Calculated properties

According to DFT-PBEsol, anti-CdCl2-type cesium oxide has a computed smallest direct gap of 1.490 eV. Experiment gives Cs2O (R-3m) a smallest direct gap of 2.2 eV (powder, 4.2 K, optical absorption).
According to DD-r2SCANH, BaSr3O8 in Pmm2 (+3.38% shear strain between [001] and [100]) has a computed smallest direct gap of 6.473 eV and a median ħω of optical transitions of 13.61 eV.
At the DD-r2SCANH level, monoclinic Zn2Mg2TeS3 in Cm, no. 8 shows a computed smallest direct gap of 3.054 eV.
At the r2SCAN+D4 level, monoclinic Cd3PCl3 in Pm, no. 6 (lattice parameters set to Cd3AsCl3 values) shows a computed smallest direct gap of 1.718 eV.
According to hybrid DFT (HSE06), RbRhSe2 in R-3m has a computed smallest direct gap of 1.801 eV.
At the PBE0 level, AgInSiSe4 in I-4 shows a computed smallest direct gap of 3.010 eV.
According to PBE0, monoclinic AsFCl2 in Cm, no. 8 (at a pressure of 2 GPa) has a computed smallest direct gap of 5.059 eV.
At the evGW0@r2SCAN level, trigonal Al2TeSe in P3m1, no. 156 shows a computed smallest direct gap of 2.675 eV.
At the hybrid DFT (HSE06) level, monoclinic AlIn4P2Sb3 in C2, no. 5 (applied [001]–[010] shear of +1.8%) shows a computed smallest direct gap of 0.896 eV and a reciprocal of the direction-averaged inverse hole effective mass of 0.134 m0.
At the QSGW level, H2TeNF5 in P21 (at 1.5 GPa) shows a computed smallest direct gap of 7.652 eV.
At the PBE0 level, orthorhombic copper bismuth scandium selenide (Cu2BiScSe4) in Amm2, no. 38 shows a computed smallest direct gap of 1.998 eV and a median ħω of optical transitions of 4.687 eV.
According to DFT (r2SCAN), rhombohedral In3Ga4P5As2 in R3m, no. 160 ((0001) biaxial strain, ε = -3%) has a computed smallest direct gap of 0.611 eV.